Computed values

r²SCAN gives Li2CsCl3 [No. 60] a theoretical E_g (direct) of 6.17 eV.
HSE06 predicts that GaScN2 [No. 26] has a theoretical E_g (direct) of 3.73 eV.
HSE06 predicts that lanthanum stannate pyrochlore has a theoretical E_g (direct) of 4.48 eV, a bandgap calculated with spin–orbit coupling (SOC) of 4.46 eV, a ρ of 6.80 g/cm3 and a signed distance to the hull of all other phases (positive above) of -112 meV per atom. Experimentally, it has an optical gap of 3.93 eV (cubic, hydrothermal powder, 13 nm crystallites, from absorption edge, UV-vis diffuse reflectance) and a band gap of 4.5 eV (pyrochlore).
r²SCAN+rVV10 gives defect chalcopyrite zinc indium selenide a theoretical E_g (direct) of 1.47 eV. In experiments on ZnIn2Se4 (I-4), the smallest direct gap is 1.82 eV (thiogallate, 300 K, optical).
HSE06 predicts that WIn6O12 [No. 148] has a theoretical E_g (direct) of 3.78 eV, a bandgap calculated with spin–orbit coupling (SOC) of 3.71 eV, a ρ of 7.58 g/cm3 and a signed distance to the hull of all other phases (positive above) of 30 meV per atom.
HSE06 predicts that Mo11Hf6PdO48 [No. 8] has a theoretical E_g (direct) of 2.36 eV.
HSE06 gives Sr2Sn [Pnma] a theoretical E_g (direct) of 0.53 eV and a bandgap calculated with spin–orbit coupling (SOC) of 0.50 eV.
HSE06 predicts that SnZnCu2Te3Se [No. 8] has a theoretical E_g (direct) of 0.57 eV, a bandgap calculated with spin–orbit coupling (SOC) of 0.38 eV, a ρ of 5.83 g/cm3 and a signed distance to the hull of all other phases (positive above) of 22 meV per atom.
r²SCAN gives Cu2ZnGeSe2S2 [Pmn21] a theoretical E_g (direct) of 0.60 eV. When Cu2ZnGeSe2S2 (alloy, I-4) is measured, the band gap is 1.69 eV (film, external quantum efficiency edge).
HSE06 gives barium hexatitanate (BaTi6O13) [No. 2] a theoretical E_g (direct) of 4.34 eV and a bandgap calculated with spin–orbit coupling (SOC) of 4.31 eV.
HSE06 predicts that HgPbS [No. 11] has a theoretical E_g (direct) of 1.15 eV and a bandgap calculated with spin–orbit coupling (SOC) of 0.40 eV.
r²SCAN+U predicts that angelellite (Fe4O11As2) has a theoretical E_g (direct) of 2.42 eV and a bandgap calculated with spin–orbit coupling (SOC) of 2.40 eV.